Calculated properties

With HSE06, we obtain for Ba2Zn2(PO4)2(TeO3) (P21/c) a computed Eg of 5.63 eV. With PBE0, we obtain for tetragonal magnesium beryllium telluride (MgBeTe2) (#122) a computed Eg of 3.50 eV. Calculations on tetragonal AgGa3As2Te2 (#115) with HSE06 yield a computed Eg of 0.76 eV. Calculations on tetragonal KRuO4 (potassium perruthenate) (#88) with HSE06 yield a computed Eg of 1.62 eV. With HSE06, we obtain for orthorhombic TaNb2O7F (#65) a computed Eg of 3.27 eV. With r2SCAN+U+rVV10, we obtain for Cu8V7MoO32 (P1) a computed Eg of 0.34 eV. Calculations on antifluorite sodium oxide with HSE06 yield a computed Eg of 3.47 eV. With HSE06, we obtain for CaGeN2 (I-42d) a computed Eg of 4.06 eV. With r2SCAN, we obtain for GeSi15F64 (P-43m) a computed Eg of 7.85 eV. With evGW0, we obtain for triclinic LiAg23S8F8 (#1) a computed Eg of 1.77 eV. With HSE06, we obtain for tetragonal ZnGa2SiAs4 (#121) a computed Eg of 1.62 eV. Calculations on cubic cesium mercury telluride (Cs2HgTe) (#225) with HSE06 yield a computed Eg of 2.43 eV. When PdS2 (Pbca) is measured, the band gap is 0.7 eV. Calculations on 1T-palladium disulfide with r2SCAN yield a computed Eg of 0.40 eV. Calculations on aragonite-type praseodymium borate with HSE06 (remark: 4f levels left out) yield a computed Eg of 6.36 eV. Calculations on scheelite-type KTcO4 (I41/a) with an optimally tuned hybrid with spin-orbit coupling yield a computed Eg of 6.14 eV. Calculations on orthorhombic yttrium aluminum oxide (Y3AlO6) (#36) with HSE06 yield a computed Eg of 6.10 eV. Calculations on HgZn3Te4 (P-43m) with HSE06 with spin-orbit coupling yield a computed Eg of 1.29 eV. With DD-r2SCANH with spin-orbit coupling, we obtain for thortveitite-type calcium pyroarsenate a computed Eg of 7.78 eV. Calculations on tetragonal ordered Mg0.25Cd0.75Te (#115) with HSE06 yield a computed Eg of 1.95 eV. With HSE06, we obtain for rhombohedral CdGa2GeO6 (#146) a computed Eg of 3.57 eV. As measured, Li2O2 (P63/mmc) has an optical gap of 3.0 eV (powder, 295 K, UV/Vis diffuse reflectance). With r2SCAN+rVV10, we obtain for hexagonal Li2O2 (P63/mmc) a computed Eg of 2.81 eV. With HSE06, we obtain for monoclinic sodium aluminum selenide (Na3AlSe3) (#14) a computed Eg of 3.52 eV. Calculations on trigonal magnesium gallium selenide (Mg2Ga2Se5) (#164) with DD-r2SCANH with spin-orbit coupling yield a computed Eg of 1.68 eV. Calculations on tetragonal Ga2GeSe (#122) with HSE06 yield a computed Eg of 1.10 eV. With HSE06, we obtain for trigonal iron zirconium iodide (FeZrI6) (#163) a computed Eg of 2.42 eV. Calculations on orthorhombic TlAg7Cr8Zr8S32 (#42) with HSE06 yield a computed Eg of 0.65 eV. When BaBiBS4 (C2/m) is measured, the band gap is 2.34 eV (experimental value quoted from Geng et al.). Calculations on monoclinic BaBiBS4 (#12) with HSE06 yield a computed Eg of 2.65 eV. With PBEsol, we obtain for monoclinic titanium tantalum carbide (Ti2TaC2) (#15) a computed Eg of 0.00 eV. With HSE06, we obtain for orthorhombic potassium silver tantalum selenide (KAg2TaSe4) (#40) a computed Eg of 2.43 eV. With B3LYP, we obtain for tetragonal Ca3CrZr4(AsO4)8 (#121) a computed Eg of 3.04 eV. With r2SCAN, we obtain for tetragonal Cu24Ti4OsMo3Se32 (#121) a computed Eg of 0.00 eV. With r2SCAN+U, we obtain for monoclinic barium strontium copper oxide (Ba15SrCu8O24) (#5) a computed Eg of 1.47 eV.